First-principles data

Ag1 Cl6 Fe1 Rb2 in No. 225 by PBE0 → net magnetization 0.00 μB/atom
La6Ru3I2 in P-3m1 by PBEsol → formation energy per atom -0.57 eV/atom
Ag1 Cl6 V1 in No. 148 by r2SCAN+rVV10 → volume per atom 21.9 Å³/atom
ScRh2Sn in Fm-3m by PBE → formation energy per atom -0.85 eV/atom
Ag2 Mo1 O6 Se1 in No. 173 by r2SCAN+U → net magnetization 0.00 μB/atom
As3 Mn2 Ni3 in No. 193 by r2SCAN → volume per atom 14.6 Å³/atom
B9 Ga4 N9 Se4 in No. 166 by r2SCAN+rVV10 → density 3.73 g/cm^3, energy relative to the most stable decomposition products 7 meV per atom, atomisation energy per atom 5.90 eV/atom
As1 Bi2 Ir3 S3 in No. 5 by HSE06 → computed smallest direct gap 1.36 eV
Cs2RbLaF6 in P21/c by PBE → net magnetization 0.00 μB/atom
KMo(CO3)2 in R-3 by r2SCAN → max. atomic moment 1.73 μ_B, saturation magnetization 0.00 T, energetic preference for ferromagnetism over the lowest-lying alternative ordering -2 meV per magnetic atom
B1 Br3 Fr1 H1 in No. 62 by r2SCAN+rVV10, harmonic → lowest zone-center optical phonon frequency from r2SCAN (imaginary modes shown as negative) 19 cm-1, ω_max(Γ) (r2SCAN, no LO-TO splitting) 2683 cm-1, DFT (r2SCAN) frequency of the lowest-lying period-doubling lattice mode (imaginary taken as negative) 4 cm-1, largest imaginary phonon frequency (r2SCAN, given as negative, 0 if none) 0 cm-1, phonon cutoff frequency from r2SCAN 2684 cm-1, average phonon frequency (r2SCAN) 391 cm-1
rhombohedral Bi₂Te₃ in No. 166 by rev-vdW-DF2 → formation energy per atom -0.21 eV/atom [measured: formation enthalpy = -18.75 kcal/mol (298 K, thermochemical measurement)]
Hf1 Pb1 S3 in No. 62 by r2SCAN+rVV10 → formation energy per atom -1.37 eV/atom
Li1 O2 Ti1 in No. 227 by r2SCAN → density 4.00 g/cm^3, energy relative to the most stable decomposition products 38 meV per atom, atomisation energy per atom 5.82 eV/atom, density of states at the Fermi level 0.35 per eV per atom [measured: Li1 O2 Ti1 (Fm-3m): density = 3.8 g/cm³ (powder, cubic, disordered Li and Ti)]
O12 Si5 Te1 in No. 5 by r2SCAN → density 3.03 g/cm^3, energy relative to the most stable decomposition products 88 meV per atom, atomisation energy per atom 5.92 eV/atom
Bi1 Na1 Zn1 in No. 194 by r2SCAN → computed Eg 0.00 eV
Fe3 Tc1 Zr2 in No. 194 by r2SCAN → density 8.06 g/cm^3, energy relative to the most stable decomposition products 23 meV per atom, atomisation energy per atom 5.49 eV/atom, density of states at the Fermi level 0.36 per eV per atom
Sr3N2Te in P21/c by r2SCAN → volume per atom 24.9 Å³/atom
half-Heusler LuNiSb in No. 216 by r2SCAN+rVV10 → formation energy per atom -0.97 eV/atom
Ag3 Al1 Li1 Zn1 in No. 139 by r2SCAN → computed Eg 0.00 eV
delafossite AgNiO₂ in No. 166 by r2SCAN+U (remark: the magnetic order is undecided) → max. atomic moment 1.26 μ_B, saturation magnetization 0.25 T, modulus of the electron spin polarization P(EF) 100 %, energetic preference for ferromagnetism over the lowest-lying alternative ordering 4 meV per magnetic atom [measured: AgNiO2 (2H delafossite, charge-ordered tripled cell, P6322): ordered moment = 1.552 μB (for Ni, 4 K, neutron powder diffraction)]
B2 F2 Hg1 Ti3 in No. 156 by r2SCAN+rVV10 (remark: the magnetic order is undecided) → net magnetization 0.22 μB/atom
Ag1 Cs3 Pt2 Te4 in No. 71 by r2SCAN → volume per atom 34.9 Å³/atom
F8 Mn1 V1 in No. 12 by r2SCAN+U → computed smallest direct gap 1.20 eV
Ca2 Mn1 O4 in No. 139 by r2SCAN+U → net magnetization 0.00 μB/atom
H6 Mg2 Mn1 in No. 139 by r2SCAN → net magnetization 0.11 μB/atom
YFe4Ge2 in Pnnm by PBE → volume per atom 14.6 Å³/atom
LaPt2Al2 in I4/mmm by r2SCAN → net magnetization 0.00 μB/atom
F6 K1 Lu1 Pb1 in No. 174 by PBE → net magnetization 0.00 μB/atom
LiLa2HO3 in Immm by derived from G0W0 with the Bethe-Salpeter equation (from r2SCAN) → computed absolute difference between the optical band gap and 2.1 eV 1.43 eV
F6 Pb1 V1 in No. 225, element: K by r2SCAN+U → V_avg for K intercalation 3.68 V
Cl1 Cr1 S1 in No. 62 by PBE → max. atomic moment 2.70 μ_B, saturation magnetization 0.00 T, energetic preference for ferromagnetism over the lowest-lying alternative ordering -4 meV per magnetic atom